Simulation summary

compound  symmetry  functional  V(300 K) from PBEsol including phonons [Å3/atom]  experimental value
YbAg  Pm-3m  PBEsol, at 300 K with vibrations  23.25  volume = 24.89 Å³/atom (diffraction)
LaCN2F  No. 63  PBEsol, at 300 K with vibrations  13.15  -
strontium metatantalate (SrTa2O6)  No. 162  PBEsol, at 300 K with vibrations  14.39  SrTa2O6 (Pnma): volume = 13.12 Å³/atom (diffraction)
Ga8Ir4Ru4La  No. 139  PBEsol, at 300 K with vibrations  15.21  -
W2Tb2C3  No. 12  PBEsol, at 300 K with vibrations  14.65  -
RuZr2Si2  No. 12  PBEsol, at 300 K with vibrations  16.75  -
PbTb2C  No. 194  PBEsol, at 300 K with vibrations  22.80  -
Ir3Ta2Zr3N  No. 193  PBEsol, at 300 K with vibrations  16.17  -
Pb3Zr5P  No. 193  PBEsol, at 300 K with vibrations  21.46  -
PtNbSi  No. 62  PBEsol, at 300 K with vibrations  15.10  volume = 15.00 Å³/atom (diffraction)
Rh2TmP2  No. 164  PBEsol, at 300 K with vibrations  16.47  -
DyRhBi  F-43m  PBEsol, at 300 K with vibrations  23.82  -
BaRhP  P213  PBEsol, at 300 K with vibrations  22.37  -
MoCoB  Pnma  PBEsol, at 300 K with vibrations  10.04  volume = 10.39 Å³/atom (diffraction)
tetragonal chalcocite (dicopper sulfide)  -  PBEsol, at 300 K with vibrations  14.35  volume = 15.02 Å³/atom (diffraction)
BiTl3Te3  No. 161  PBEsol, at 300 K with vibrations  33.44  -